Calculated properties

We ran PET-OMAD-S (machine-learned potential) on orthorhombic SnSi3C2Ge2 (Pmm2) (+0.75% uniaxial strain along [010]) (remark: doubtful: it relaxed to a cell whose proportions differ from the given one's by over 8%) and found that its volume is 16.4 Å³/atom.
When Na3P (Fm-3m) is calculated with PW91, the calculated smallest direct gap is 0.546 eV.
We ran AM05 on Sr2NbTiO6 (P4/mmm) (+0.75% shear strain between [110] and [001]) and found that its density of states within about 0.2 eV of the Fermi level is 0.199 states/eV per atom.
When monoclinic Sn2LiAg3H4 (C2) is calculated with PBE, the density of states within about 0.2 eV of the Fermi level is 0.206 states/eV per atom.
When Co2AgPd (P2/m) (spins ferromagnetic) is calculated with PBE (remark: doubtful: it includes the strain energy of another functional's geometry), the energy of formation is 0.31 eV/atom.
When diamond cubic Si is calculated with r²SCAN, the calculated smallest direct gap is 2.740 eV. Measurements on it find a smallest direct gap of 3.37 eV (0 K, at Gamma point).
We ran B3LYP on SrHfO3 (R3m) (at 10 GPa) and found that its calculated band gap is 5.78 eV. In experiments on SrHfO3 (cubic perovskite, Pm-3m) at ambient pressure, the band gap is 6.1 eV.
We ran LDA on beta-Si3N4 (P6_3/m) (started as P63/m) and found that its volume is 10.4 Å³/atom. Experimentally, it has a volume of 10.39 Å³/atom (150 K, diffraction).